Task: estimate the EAM (force field) result for Pt2FeNi in #44 (remark: doubtful: it relaxed to a cell whose proportions differ from the given one's by over 8%).
Answer: average volume per atom 12.2 Å³/atom

Task: estimate the PBEsol result for Y3TaS7 in #63.
Answer: average volume per atom 22.4 Å³/atom

Task: estimate the MACE-MPA-0 (machine-learned potential) result for Re4Fe7RhSi4 in P-43m.
Answer: average volume per atom 12.1 Å³/atom

Q: What does PBEsol give for Lu3Ru2Pt in #123?
A: The average volume per atom is 18.2 Å³/atom.

Task: estimate the PBEsol result for PuF3 in #194.
Answer: average volume per atom 12.8 Å³/atom

Task: estimate the MACE-MPA-0 (machine-learned potential) result for Co2B in P63/mmc.
Answer: average volume per atom 9.1 Å³/atom
Measurements on Co2B (I4/mcm) find a volume of 8.85 Å³/atom (diffraction).

Task: estimate the WC result for NaLi2CrF6 in #148.
Answer: average volume per atom 11.2 Å³/atom

Task: estimate the r²SCAN result for ScTiRu6B in #119.
Answer: average volume per atom 13.8 Å³/atom